First-principles data

1. RbZnSbCl6 (P312): r²SCAN+rVV10 shifted to the HSE06 gap refractive index at 589 nm (E ⊥ c) 1.95, refractive index n_c at 589 nm 1.90
2. C3H6IN3S2 (C2/c): r²SCAN+rVV10 shifted to the HSE06 gap n (λ = 589 nm, E at 52° to a) 1.73, b-axis refractive index at 589 nm 2.10, 589 nm refractive index for polarization 32° off the c-axis 2.16
3. indium plutonium chloride (InPuCl5) (C2/c): r²SCAN+rVV10 shifted to the HSE06 gap 589 nm refractive index for polarization 39° off the c-axis 1.97, b-axis refractive index at 589 nm 1.97, n (λ = 589 nm, E at 15° to a) 2.04
4. sodium lanthanum copper fluoride (NaLaCu2F8) (I422): r²SCAN shifted to the HSE06 gap refractive index at 589 nm (E ⊥ c) 1.49, refractive index n_c at 589 nm 1.52
5. cesium thallium indium bromide (Cs2Tl3InBr6) (C2/m): r²SCAN+rVV10 shifted to the HSE06 gap 589 nm refractive index for polarization 23° off the c-axis 2.09, n (λ = 589 nm, E at 35° to a) 2.10, b-axis refractive index at 589 nm 2.10
6. thortveitite-type Cd2V2O7: r²SCAN shifted to the HSE06 gap n (λ = 589 nm, E at 16° to a) 2.08, b-axis refractive index at 589 nm 2.16, 589 nm refractive index for polarization 30° off the c-axis 2.18
7. AgBiOSe (P4/nmm): r²SCAN shifted to the HSE06 gap + SOC refractive index at 589 nm (E ⊥ c) 4.04, refractive index n_c at 589 nm 4.28
8. Sr2(CN2)F2 (P-3m1): r²SCAN shifted to the HSE06 gap refractive index at 589 nm (E ⊥ c) 1.55, refractive index n_c at 589 nm 1.87
9. MnSeS (R3m): r²SCAN+rVV10 shifted to the HSE06 gap refractive index at 589 nm (E ⊥ c) 4.21, refractive index n_c at 589 nm 3.64
10. potassium barium mercury selenide (K2BaHg2Se4) (C2/m): r²SCAN+rVV10 shifted to the HSE06 gap n (λ = 589 nm, E at 30° to a) 2.54, 589 nm refractive index for polarization 50° off the c-axis 2.95, b-axis refractive index at 589 nm 3.03
11. Cs3Bi2Br6Cl3 (P-3m1): r²SCAN shifted to the HSE06 gap + SOC refractive index at 589 nm (E ⊥ c) 2.25, refractive index n_c at 589 nm 2.21
12. cesium thorium chloride (Cs2ThCl6) (P-3m1): r²SCAN+rVV10 shifted to the HSE06 gap refractive index at 589 nm (E ⊥ c) 1.75, refractive index n_c at 589 nm 1.73
13. rubidium copper cadmium chloride (Rb2Cu2CdCl6) (C2/m): r²SCAN+rVV10 shifted to the HSE06 gap 589 nm refractive index for polarization 12° off the c-axis 1.82, b-axis refractive index at 589 nm 1.87, n (λ = 589 nm, E at 19° to a) 1.89
14. PbSO3 (Pnma): r²SCAN shifted to the HSE06 gap + SOC a-axis refractive index at 589 nm 2.14, b-axis refractive index at 589 nm 2.11, refractive index n_c at 589 nm 2.15; vs lab value: PbSO3 (P21/m): refractive index 2.052 (at 589 nm, immersion liquids)
15. SrZnAsH (P4/nmm): r²SCAN shifted to the HSE06 gap refractive index at 589 nm (E ⊥ c) 3.19, refractive index n_c at 589 nm 3.07
16. CsAs2Se4 (P-1): r²SCAN+rVV10 shifted to the HSE06 gap refractive index at 589 nm for light polarized at 24° to b 2.87, 589 nm refractive index for polarization 28° off the c-axis 4.30, n (λ = 589 nm, E at 19° to a) 4.41
17. potassium strontium neptunium bromide (KSr2NpBr8) (P2/m): r²SCAN+rVV10 shifted to the HSE06 gap n(589 nm) nearly ⊥ ab 1.70, b-axis refractive index at 589 nm 1.72, n (λ = 589 nm, E at 9° to a) 1.73
18. In2SnGeBr6 (P4mm): r²SCAN+rVV10 shifted to the HSE06 gap refractive index at 589 nm (E ⊥ c) 2.95, refractive index n_c at 589 nm 2.81
19. nickel gallium aluminum oxide (NiGaAlO4) (Imma): r²SCAN+U shifted to the HSE06 gap a-axis refractive index at 589 nm 1.90, b-axis refractive index at 589 nm 1.89, refractive index n_c at 589 nm 1.89
20. rubidium silver gold sulfide (RbAg2AuS2) (C2/m): r²SCAN+rVV10 shifted to the HSE06 gap 589 nm refractive index for polarization 12° off the c-axis 2.41, b-axis refractive index at 589 nm 2.53, n (λ = 589 nm, E at 14° to a) 2.74
21. barium vanadium oxide (Ba2VO4) (P2_1/c): r²SCAN+U shifted to the HSE06 gap 589 nm refractive index for polarization 12° off the c-axis 1.96, n (λ = 589 nm, E at 16° to a) 1.98, b-axis refractive index at 589 nm 1.99
22. ZnGa2Se3S (P1): r²SCAN shifted to the HSE06 gap refractive index at 589 nm for light polarized at 35° to b 2.67, n (λ = 589 nm, E at 18° to a) 2.69, 589 nm refractive index for polarization 56° off the c-axis 2.70
23. sodium thallium mercury chloride (NaTlHg2Cl8) (P-1): r²SCAN+rVV10 shifted to the HSE06 gap refractive index at 589 nm for light polarized at 38° to b 1.91, n (λ = 589 nm, E at 45° to a) 2.04, 589 nm refractive index for polarization 43° off the c-axis 2.11
24. Ag3CoF6 (P21/c): r²SCAN+U shifted to the HSE06 gap 589 nm refractive index for polarization 24° off the c-axis 1.94, n (λ = 589 nm, E at 56° to a) 2.01, b-axis refractive index at 589 nm 2.07